DFT results

DFT (r2SCAN) run on CdAg2SiSe3S [P1, triclinic] finished: volume per atom = 25 Å³ per atom
rev-vdW-DF2 run on Ba2CuGa [R3m] finished: density ρ = 4.59 g/cm^3, E_hull (compound itself excluded from the hull) = 22 meV atom⁻¹, electronic density of states at the Fermi level N(E_F) = 0.75 per eV per atom
Boltzmann equation in the hybrid HSE06 run on V2CuO6 [P-1, triclinic] finished: relative weight of the Wigner coherence term in κ_lat at 300 K (BTE with the HSE06 hybrid functional) = 9.14 %, mean fractional phonon linewidth ⟨Γ/ω⟩ at T = 300 K from HSE06 = 3.0 %
DFT (r2SCAN) run on W3Co3N [Fd-3m], (111) surface finished: specific surface energy = 2.7 J/m2
r2SCAN+rVV10 run on olivine-type Al2MgS4 finished: phononic thermal conductivity κ_ph parallel to the crystallographic a axis at 300 K from the BTE at the r2SCAN level = 3.97 W/m·K, lattice thermal conductivity along the b axis at 300 K (BTE, r2SCAN) = 5.93 W/m·K, c-axis κ_lat at 300 K from first-principles Boltzmann transport (r²SCAN) = 7.94 W/m·K, r2SCAN BTE mean free path Λ_50 at 50% thermal conductivity accumulation at 300 K = 38.4 nm, directionally averaged lattice thermal conductivity κ_l at 300 K for a monoisotopic composition (Peierls–Boltzmann equation, r2SCAN) = 6.02 W/m·K, relative weight of four-phonon processes in the scattering of heat-conducting phonons at 300 K (r2SCAN Boltzmann transport) = 4.5 %
DFT (r2SCAN) run on Ti2GaAl [P4/mmm] finished: G = 80 GPa, Young's modulus (Y) = 197 GPa
hybrid DFT (HSE06) run on YNaSiO4 [Pnma, orthorhombic] finished: theoretical energy band gap = 6.1 eV
r2SCANh run on chalcopyrite AgInS2 [I-42d] finished: volume per atom = 25 Å³ per atom [measured: volume 24.16 Å³/atom (diffraction)]
r2SCAN+rVV10 run on PdSr8N4 [R-3m, rhombohedral] finished: formation energy = -0.7 eV/atom
DFT (r2SCAN) run on double perovskite WCa3O6 finished: bulk modulus K = 131 GPa
DFT (r2SCAN) run on In5Sc3O12(100) slab [Ia-3d, cubic] (remark: perhaps lowered by a distortion) finished: specific surface energy = 0.6 J/m2
r2SCAN+DMFT at 600 K with a fixed double counting run on L12 GaFe3 finished: visible light transmittance of a 10 nm metal film (DMFT) = 24 %, band gap in the paramagnetic state (DMFT optics) = 0.0 eV, DMFT optical conductivity integrated up to 0.5 eV, normalized to the band-structure value = 64 %, optical absorption coefficient α at λ = 5000 nm (DMFT) = 32.2 per μm, DMFT reflectance at 5000 nm = 86 %, DMFT solar absorptance of a flat surface = 37.1 %